Computed values

Task: estimate the RPA@PBEsol result for MnMoPtNi in #47 (remark: doubtful: it includes the strain energy of another functional's geometry).
Answer: formation energy -0.2 eV atom⁻¹

Q: What does r2SCAN+D3(BJ) give for CaLi4P2 in #65?
A: The volume is 17 Å³ per atom.

Q: What does rVV10 give for HfPt2Se5Te in #156 (+1.5% (0001) biaxial strain)?
A: The DOS within ~0.2 eV of E_F is 0.194 states/eV per atom, the strain-induced change in total energy is 4.511 meV per atom and the half-trace of the in-plane stress tensor (compression negative) is 1.935 GPa.

Task: estimate the hybrid DFT (HSE06) result for La3TaS7 in #63 (+2% (001) biaxial strain).
Answer: lattice constant a 13.70 Å, b-axis lattice constant 8.803 Å, unit-cell parameter c 9.064 Å, density 4.995 g cm⁻³, mean distance to the closest neighbouring atom 2.612 Å and shortest center-to-vertex distance in the S coordination polyhedron 2.414 Å

Task: estimate the hybrid DFT (HSE06) result for NaBaTiBiO6 in F-43m (+1% biaxial strain in the (001) plane).
Answer: density 6.412 g cm⁻³, mean distance to the closest neighbouring atom 2.152 Å, shortest center-to-vertex distance in the Ba coordination polyhedron 2.857 Å, d_max from Ba to its first coordination shell 2.880 Å and out-of-plane strain ε_⊥ for the (001) orientation -0.587 %

Task: estimate the WC result for Co2AgNi5 in #3 (+1.5% biaxial strain parallel to (001), zero out-of-plane strain).
Answer: calculated electronic band gap 0.0 eV

Task: estimate the DFT (PBEsol) result for Be3Zn3Se4Te2 in #156.
Answer: hole effective mass m_h* harmonically averaged over directions 0.324 m0

Q: What does PET-OMat-S (machine-learned potential) give for rocksalt HgSe (relaxed from the rocksalt structure)?
A: The formation energy is 0.0 eV atom⁻¹.
Experiment gives HgSe (F-43m) a formation enthalpy of -10.4 kcal/mol (298 K).

Task: estimate the MACE-MPA-0 (machine-learned potential) result for CoNiGeSi in Pm.
Answer: volume 13 Å³ per atom

Task: estimate the DFT (PBEsol) result for MnCd2Bi3S6 in #12 (remark: not the ground state).
Answer: magnetization M 0.2 μ_B/atom

Q: What does DFT (PBEsol) give for Sc3S in #63 (-1.5% strain applied along the [010] axis)?
A: The volume is 19 Å³ per atom.

Task: estimate the r2SCAN+D3(BJ) result for Zr3PtS8 in #164.
Answer: volume 22 Å³ per atom

Q: What does RS-DDH give for GeAt2 in #186 (in the unit cell of SnAt2)?
A: The calculated minimum direct band gap is 2.113 eV.

Task: estimate the DFT (r2SCAN) result for Cu4Al in #198 (+1% (001) biaxial strain).
Answer: density 7.588 g cm⁻³, mean distance to the closest neighbouring atom 2.449 Å, shortest center-to-vertex distance in the Al coordination polyhedron 2.362 Å, d_max from Al to its first coordination shell 2.679 Å and out-of-plane strain ε_⊥ for the (001) orientation -1.228 %

Task: estimate the TM result for Ca2CdO3 in #71.
Answer: hole effective mass m_h* harmonically averaged over directions 1.179 m0

Task: estimate the hybrid DFT (HSE06) result for Sr2ZrPtO6 in I4/m.
Answer: formation energy -2.6 eV atom⁻¹

Q: What does MACE-MPA-0 (machine-learned potential) give for ScCuO3 in #57?
A: The volume is 11 Å³ per atom.

Task: estimate the DFT (PBEsol) result for chalcopyrite CdGeAs2 in #122.
Answer: volume 25 Å³ per atom

Q: What does hybrid DFT (HSE06) give for SrYAgSe3 in Cmcm (+0.5% biaxial strain in the (100) plane)?
A: The calculated minimum direct band gap is 2.443 eV.

Q: What does HSE06+D3 give for Sb2S2Se in R-3m?
A: The volume is 25 Å³ per atom.

Task: estimate the DFT (LDA) result for Ag in Im-3m.
Answer: volume 16 Å³ per atom
As measured, Ag (Fm-3m) has a volume of 16.87 Å³/atom (diffraction).

Task: estimate the HSE12 result for MgAg5 in P-62m.
Answer: calculated electronic band gap 0.0 eV

Q: What does DFT (r2SCAN) give for ordered Hf0.25Zr0.75O2 in #121?
A: The median optical transition energy is 8.845 eV.

Task: estimate the PET-OMat-S (machine-learned potential) result for W6Ni7 in #166 (+0.5% (0001) biaxial strain).
Answer: volume 13 Å³ per atom